Calculated properties

| crystal | space group | case | functional | remark | result | measured |
|---|---|---|---|---|---|---|
| TaSi4C5 | P3m1 | neutral Si self-interstitial (Si_i), 40-atom cell, μi = μi(pure element) | GGA-PBE | - | formation energy 2.8 eV | - |
| B6PN5 | P31m | - | r2SCAN meta-GGA | doubtful: it includes the strain energy of another functional's geometry | formation energy -0.8 eV/atom | - |
| HfSSe | P-3m1 | sheet, 3 layers | PBE+D3(BJ) | - | electron affinity 5.1 eV | - |
| gallium(II) telluride | - | freestanding sheet | GGA-PBE | - | ionization energy 5.1 eV | - |
| ordered W0.5Mo0.5Se0.5Te1.5 | P3m1 | substitutional vanadium impurity at the W site, substitution level 1/4 | PET-OMat-S (machine-learned potential) | doubtful: it includes the strain energy of another functional's geometry | substitution energy -0.7 eV | - |
| MgV2O6 | C2/m | neutral H interstitial, 27-atom cell | DFT-LDA | - | net spin moment of the cell 1 μB; largest spin moment on one atom 0.903 μB | - |
| (010) MoWC surface | Pna21 | 9.1-Å-thick slab | optB88-vdW | - | density of states within about 0.2 eV of the Fermi level 0.603 states/eV per atom | - |
| SnPb2HgS4 | P2/m | - | HSE06 hybrid DFT | - | calculated band gap 0.0 eV | - |
| (100) ordered Ga0.8Al0.2Sb surface | Imm2 | 6.6-Å-thick slab | PET-OMat-S (machine-learned potential) | - | surface energy 0.5 J/m2 | - |
| AlInN2 | R3m | (11-20) surface, 8.2 Å film | GGA-PBEsol | - | surface energy 1.6 J/m2 | - |
| (110) Cr2Nb2CN surface | P4mm | 6.4-Å-thick slab | r2SCAN meta-GGA | - | surface energy 2.0 J/m2 | - |
| hcp Ag | P63/mmc | (11-20) surface, 4.4 Å film | EAM (force field) | - | surface energy 0.8 J/m2 | Ag (Fm-3m): mean surface energy = 1.14 J/m² (crystal-vapor) |
| (100) MoPt2-type Ni2V surface | - | 7.5-Å-thick slab | r2SCAN meta-GGA | - | mean distance to the nearest neighbour 2.385 Å; distance between the film's outermost nuclei 6.059 Å; shortest distance between two atoms 2.302 Å | - |
| wurtzite zinc sulphide | - | substitutional As impurity at the S site (As_S), substitution level 1/18 | GGA-PBE | - | substitution energy 2.6 eV | - |
| GaIn2Sb3 | P3m1 | neutral In-on-Ga antisite (In_Ga), 24-atom cell, μi = μi(pure element) | RPBE | doubtful: it includes the strain energy of another functional's geometry | formation energy 0.3 eV | - |
| (001) CdSb4 surface | P21/c | 18.1-Å-thick slab | GGA-PBE | - | surface energy 0.3 J/m2 | - |
| Al3GaSb3Bi | Pmm2 | - | r2SCAN meta-GGA | - | calculated widest gap near the Fermi level 0.707 eV; calculated gap between filled and empty levels 0.707 eV | - |
| Al6As5P | P31m | - | GGA-PBE | - | density 3.398 g/cm³; mean distance to the nearest neighbour 2.444 Å; lattice constant a 6.963 Å; lattice constant c 6.605 Å; mean distance from P to its 4 nearest neighbours 2.401 Å; mean distance from As to its 4 nearest neighbours 2.480 Å | - |
| (100) η2-CuAl surface | - | 6.0-Å-thick slab | revPBE | - | work function 4.1 eV | - |
| cubic perovskite KMnF3 | Pm-3m | Ni substituting for Mn, 1 in 8 | GGA-PBE | - | net spin moment of the cell 3 μB; largest spin moment on one atom 4.473 μB | - |
| Ti3S5Se | - | neutral vacant Ti site (Va_Ti) (next to 5 S and 1 Se) in a sheet, 27-atom supercell | GGA-PBEsol | doubtful: the average over energy may be far from the value at the Fermi level itself, and can even change the other way | density of states within about 0.4 eV of the Fermi level 0.076 states/eV per atom | - |
| ordered GeS0.5Se0.5 | P21/m | freestanding sheet, 1 ML | rev-vdW-DF2 | - | ionization energy 4.8 eV | GeS0.5Se0.5 (alloy, Pnma): ionisation energy = 5.6 eV (XPS) |
| (010) GaCuSeTe surface | Cc | 12.3-Å-thick slab | GGA-PBE | - | electron affinity 4.0 eV | - |
| niobium metal | - | slab model of the (110) surface, thickness ≈ 12 Å, Fe substituted for the outermost Nb | GGA-PBE | - | density of states within about 0.2 eV of the Fermi level 1.435 states/eV per atom; spin polarisation near the Fermi level -30.15 %; largest spin moment on one atom 2.455 μB | - |
| AlInO3 | R3c | - | SevenNet-l3i5 (machine-learned potential) | - | bulk modulus 167 GPa | - |
| Zr2NbN3 | Immm | (010) surface, 4.5 Å film | GGA-PBE | - | surface energy 1.3 J/m2 | - |
| (110) SnNiCuAg surface | F-43m | 8.7-Å-thick slab | GGA-PBEsol | - | mean distance to the nearest neighbour 2.593 Å; distance between the film's outermost nuclei 7.329 Å; shortest distance between two atoms 2.552 Å | - |
| (10-10) Sn2ZnNi surface | P-3m1 | 7.2-Å-thick slab | GGA-PBEsol | - | work function 4.3 eV | - |
| BC2N | P2221 | (110) surface, 12.8 Å film | HSE06@PBE | doubtful: the step to a band edge, which was taken from another method's bands, may not hold here | calculated band gap 1.3 eV | bulk BC2N (phase not stated): band gap = 2.1 eV (indirect, high-resolution EELS) |
| δ-Al3Ni2 | P-3m1 | (0001) surface, 9.7 Å film | GGA-PBEsol | - | surface energy 1.8 J/m2 | - |
| ZnCaO2 | P3m1 | substitutional Cu impurity at the Ca site (Cu_Ca) (site 1 of 3), substitution level 1/12 | GGA-PBEsol | - | net spin moment of the cell 1 μB; largest spin moment on one atom 0.553 μB | - |
| AlGa3P4 | P-43m | Fe substituting for Al, 1 in 4 | WC | doubtful: the moment doesn't fit the electron count, so bands are partly filled on this k-mesh | net spin moment of the cell 3.889 μB; largest spin moment on one atom 2.724 μB | - |